Calculated properties

PET-OMAD-S (machine-learned potential) run on ordered Zr0.5Ti0.5O2 (Cmmm), +4.5% shear strain between [100] and [010] (remark: without LO-TO splitting) finished: maximum zone-center phonon frequency (no LO-TO splitting) = 770 cm^-1; vs lab value: unstrained Zr0.5Ti0.5O2 (zirconium titanate, Zr/Ti disordered, Pbcn): highest zone-centre phonon 790 cm⁻¹ (powder, Raman spectroscopy)
SevenNet-l3i5+D3(BJ) (machine-learned potential) run on zincblende InAs (F-43m), -2% biaxial strain in the (001) plane (remark: without LO-TO splitting) finished: maximum zone-center phonon frequency (no LO-TO splitting) = 206 cm^-1; vs lab value: unstrained InAs (zincblende, F-43m): highest zone-centre phonon 217.4 cm⁻¹ (300 K, polarized micro-Raman)
PET-MAD-S 1.6 (machine-learned potential) run on InH2F (P4/mmm) (remark: without LO-TO splitting) finished: maximum zone-center phonon frequency (no LO-TO splitting) = 1669 cm^-1
PBEsol run on Na2PdC2 (P-3m1), +2.4% biaxial strain in the (0001) plane (remark: without LO-TO splitting) finished: maximum zone-center phonon frequency (no LO-TO splitting) = 1841 cm^-1; vs lab value: unstrained Na2PdC2 (P-3m1): highest zone-centre phonon 1862 cm⁻¹ (powder, Raman)
vdW-DF-cx run on TiSe2, nanosheet, -3% biaxial strain in its plane (remark: without LO-TO splitting) finished: maximum zone-center phonon frequency (no LO-TO splitting) = 316 cm^-1
PET-MAD-S 1.6 (machine-learned potential) run on ordered InP0.5Sb0.5 (R3m), at 8 GPa (remark: without LO-TO splitting) finished: maximum zone-center phonon frequency (no LO-TO splitting) = 346 cm^-1
r²SCAN run on GeCSi10 (Cm), +1.12% shear strain between [010] and [001] (remark: without LO-TO splitting) finished: maximum zone-center phonon frequency (no LO-TO splitting) = 683 cm^-1
EAM (force field) run on TiTa (Cmmm), +3% biaxial strain in the (001) plane (remark: without LO-TO splitting) finished: maximum zone-center phonon frequency (no LO-TO splitting) = 244 cm^-1